Computed values

## tetragonal digallium pentatelluride in I4/m, tetragonal, -1.2% strain applied along the [001] axis
r2SCAN results
E(ε) − E(0): 0.895 meV per atom
longitudinal stress in uniaxial tension (+) or compression (−): -0.723 GPa

## hexagonal HfPtGa in P$\bar{6}$m2, hexagonal
LDA (VWN) results
electronic DOS in a window of about ±0.4 eV centered on the Fermi energy: 0.649 states/eV per atom

## monoclinic RbAuSeS$_{2}$ in C2/c, monoclinic
MACE-MPA-0 (machine-learned potential) results
remark: doubtful: it relaxed to a cell whose proportions differ from the given one's by over 8%
minimum optical phonon frequency ω$_{min}$ at the Γ point (imaginary modes negative): 17.47 cm⁻¹

## TmSc2O4I in P4/mmm
PBEsol results
net magnetization: 0.2 μB/atom

## tetragonal AgSn in I4$_{1}$/amd, tetragonal
r²SCAN-L results
electronic DOS in a window of about ±0.2 eV centered on the Fermi energy: 0.367 states/eV per atom
average v$_{F}$: 9.814 10⁵ m/s

## tetragonal ordered CoGa$_{0.5}$Al$_{0.5}$ in P4/mmm, tetragonal
PET-OMAD-S (machine-learned potential) results
VRH shear modulus G: 88.43 GPa
E$_{Hill}$: 228.2 GPa
c$_{11}$: 244.7 GPa
c$_{12}$: 154.1 GPa
c$_{13}$: 145.3 GPa
c$_{33}$: 253.9 GPa

## tetragonal ordered In$_{0.5}$Ga$_{0.125}$Al$_{0.375}$As in P$\bar{4}$m2, tetragonal
HSE06 results
computed bandgap: 1.3 eV

## trigonal Cd$_{2}$ZnSe$_{2}$Te in P3m1, trigonal
PET-MAD-S 1.6 (machine-learned potential) results
minimum optical phonon frequency ω$_{min}$ at the Γ point (imaginary modes negative): 32.26 cm⁻¹
mean phonon thermal conductivity κ$_{ph}$ at a temperature of 300 K: 6.665 W/mK
κ$_{L}$ perpendicular to c at 300 K: 7.109 W/mK
lattice contribution to the c-axis thermal conductivity at 300 K: 5.778 W/mK
direction-averaged lattice contribution to the thermal conductivity at 300 K with every element isotopically pure: 6.804 W/mK

## tetragonal SrZn$_{2}$AlSi in I4mm, tetragonal
PBEsol results
volume per atom: 19 A^3/atom

## tetragonal BaSnN in P4$_{2}$/mmc, tetragonal
MACE-MPA-0 (machine-learned potential) results
c$_{44}$: 23.16 GPa
isotropic Poisson ratio (VRH): 0.255
longitudinal sound velocity v$_{l}$ (polycrystalline): 3.428 km/s
polycrystalline shear wave velocity: 1.966 km/s
Debye temperature Θ$_{D}$ from the average sound velocity: 223.9 K

## orthorhombic CdSn$_{3}$O$_{4}$ in Amm2, orthorhombic, -1% (001) biaxial strain
r²SCAN+rVV10 results
electronic DOS in a window of about ±0.2 eV centered on the Fermi energy: 0.051 states/eV per atom

## trigonal MgBi$_{2}$O$_{6}$ in P$\bar{3}$1m, trigonal
rev-vdW-DF2 results
volume per atom: 13 A^3/atom

## Rh2ZnAl in Fm-3m, -1% uniaxial strain along [001]
HISS results
computed bandgap: 0.0 eV

## wurtzite zinc monosulfide in P6$_{3}$mc, hexagonal
PET-OMAD-S (machine-learned potential) results
volume per atom: 19 A^3/atom
expt.: volume = 19.81 Å³/atom (diffraction)

## WMoAgAl9 in P312
LDA results
electronic DOS in a window of about ±0.4 eV centered on the Fermi energy: 0.448 states/eV per atom

## TlSiO3 in P-31m
HSE06 results
formation energy from the elements: -1.4 eV per atom

## Li3AgCl4 in I-42m
HSE06 results
minimum optical phonon frequency ω$_{min}$ at the Γ point (imaginary modes negative): 59.29 cm⁻¹

## tetragonal WRu$_{2}$Pd in P4/mmm, tetragonal
r2SCAN results
electronic DOS in a window of about ±0.2 eV centered on the Fermi energy: 0.497 states/eV per atom
average v$_{F}$: 5.516 10⁵ m/s
free-carrier plasma energy averaged over all directions: 5.885 eV
in-plane Drude plasma frequency: 6.096 eV
intraband plasma energy for polarisation parallel to the c axis: 5.437 eV
(ρλ)_avg over directions: 9.659 10⁻¹⁶ Ω m²

## Mg3Zn3S2Te2Se2 in Cm
vdW-DF2 results
volume per atom: 28 A^3/atom

## CoMoF6 in R-3
r2SCAN results
remark: not the ground state; doubtful: the run may have ended in a false, metastable or unconverged electronic or spin state; without LO-TO splitting
highest Γ-point phonon frequency: 624 cm⁻¹

## monoclinic ordered CaHf$_{0.5}$Zr$_{0.5}$P$_{2}$ in P2/m, monoclinic
LAK results
remark: doubtful: it includes the strain energy of another functional's geometry
formation energy from the elements: -1.4 eV per atom

## Au3AsSe4 in P-43m
LDA results
formation energy from the elements: 0.2 eV per atom

## tetragonal BaMn$_{2}$Bi$_{2}$ in I4/mmm, tetragonal, at 1.5 gigapascals
PBEsol results
computed bandgap: 0.0 eV

## trigonal Y$_{2}$HfP$_{3}$ in P$\bar{3}$m1, trigonal
r2SCAN results
(ρλ)_c: 41.12 10⁻¹⁶ Ω m²